Calculated properties

hcp Re, (11-20) plane strained biaxially by +3% by DFT (LDA) (remark: doubtful) -> ⟨vF⟩ 5.211 10⁵ m/s
CaCd2Sb2 in P-3m1 by PET-MAD-S 1.6 (machine-learned potential) -> GH 21.27 GPa, E_VRH 54.62 GPa, elastic stiffness c11 79.31 GPa, elastic stiffness c12 29.56 GPa, elastic stiffness c13 23.39 GPa, elastic stiffness c33 69.35 GPa
PtSe2, 2D sheet by DFT-PBE (remark: doubtful) -> directionally averaged hole effective mass (harmonic mean) 8.864 m₀
hexagonal ZnTe in P63mc by MACE-MPA-0+D3(BJ) (machine-learned potential) (remark: without LO-TO splitting) -> top zone-centre optical mode 180 1/cm [experiment: ZnTe (zinc blende, F-43m): highest zone-centre phonon 177 cm⁻¹ (single crystal, 300 K, off-resonance Raman)]
FeSb in P63/mmc, spins alternating (0001) planes by DFT-PBE -> DOS within ~0.4 eV of EF 1.359 states/eV per atom, largest on-site spin moment 0.001 μB, energy relative to the ferromagnetically initialized state 142.3 meV per Fe atom
rhombohedral perovskite TiBaO3 by DFT-HSE06 -> calculated Eg 3.66 eV [experiment: TiBaO3 (perovskite, P4mm): band gap 3.3 eV (approximate)]
BiZr3N in Cmcm by DFT-PBE -> DOS within ~0.2 eV of EF 0.648 states/eV per atom
wurtzite InN in P63mc, (0001) plane strained biaxially by -0.8% by DFT (LDA) -> cell volume per atom 14.8 Å³/atom [experiment: unstrained InN (P63mc): volume 15.39 Å³/atom (diffraction)]
V4InC3 in P63/mmc by MACE-MPA-0 (machine-learned potential) -> cell volume per atom 11.0 Å³/atom
YGaBN3 in Cmcm by rSCAN (remark: doubtful: it includes the strain energy of another functional's geometry) -> heat of formation -0.63 eV per atom
AgPO2 in P4mm, at 1.5 GPa by DFT-PBE -> DOS within ~0.2 eV of EF 0.114 states/eV per atom
MoHf3Si4 in Pm by DFT-PBE -> net magnetic moment μ 0.07 μB/atom
Ni2PtFe in R-3m by DFT-PBEsol -> net magnetic moment μ 1.06 μB/atom
Ti2Ru3Al3 in P-4m2, +1.6% biaxial strain in the (100) plane by DFT-r2SCAN -> DOS within ~0.2 eV of EF 0.471 states/eV per atom
PdFe5 in P-3m1 by revTPSS (remark: doubtful: it includes the strain energy of another functional's geometry) -> heat of formation 0.14 eV per atom
NbMoSe4 in P21/m by DFT-PBE (remark: doubtful: it includes the strain energy of another functional's geometry) -> heat of formation -0.66 eV per atom
SnGeSe2, sheet, +4.5% biaxial strain in its plane by rev-vdW-DF2 -> elastic strain energy 22.76 meV/atom, average in-plane stress (tensile positive) 3.256 N/m
MoTaN2 in P-3m1 by RPBE (remark: doubtful: it includes the strain energy of another functional's geometry) -> heat of formation -0.48 eV per atom
Nb2ScKO6 in P4/mmm by DFT-PBE -> cell volume per atom 12.8 Å³/atom
VTaS5 in C2/m by DFT-PBE -> average distance from the S site to its first coordination shell 2.276 Å
Ti2NiZnO6 in R3 by rigid-ion Morse (force field) -> cell volume per atom 10.4 Å³/atom
ZrTiSi2O8 in P321, P321 order with 0% unlike pairs by PBE0 (remark: doubtful: it includes the strain energy of another functional's geometry) -> relative energy E_rel (reference: P3 ordering) 5.457 meV/atom
AgNaBr2 in P3m1, fixed NaAgCl2 cell by TPSS -> effective mass of electrons 0.27 m₀
TaV3O8 in Cmmm by DFT-PBEsol -> cell volume per atom 10.2 Å³/atom
CuMnTi2F11 in C2/m by PBE+U -> net magnetic moment μ 0.33 μB/atom
ZnPbTe2 in P63mc by PET-OMat-S (machine-learned potential) (remark: without LO-TO splitting) -> top zone-centre optical mode 162 1/cm
CoFeB in Pbcm, ε_[001] = -0.75%, uniaxial by DFT-PBE -> cell volume per atom 8.8 Å³/atom
MoTe2, 2D sheet, uniaxial strain εyy = +3%, y in-plane and ⊥ shortest lattice vector by PW91 -> VBM depth below vacuum 4.95 eV
MgGeN2 in R-3m, fixed MgSnN2 cell by DFT-PBEsol -> elastic stiffness c33 263.4 GPa, elastic stiffness c44 71.70 GPa, Poisson's ratio (Voigt–Reuss–Hill average) 0.207, longitudinal sound velocity vl (polycrystalline) 5.958 km/s, aggregate shear-wave velocity VS 3.620 km/s, Debye temperature from elastic constants 531.9 K
NbTaC2 in P-6m2, (10-10) plane strained biaxially by +0.75% by DFT-PBEsol -> DOS at EF 0.812 states/eV per atom, ⟨vF⟩ 3.670 10⁵ m/s, elastic strain energy 2.436 meV/atom, average of the two in-plane principal stresses (tension taken as positive) 4.988 GPa
Ge3Sn3Si2 in Cm, pressurized to 4.5 GPa by DFT-PBE -> DOS at EF 0.029 states/eV per atom
Zr5SrBa4O15 in Cmmm by MACE-MPA-0 (machine-learned potential) -> cell volume per atom 15.3 Å³/atom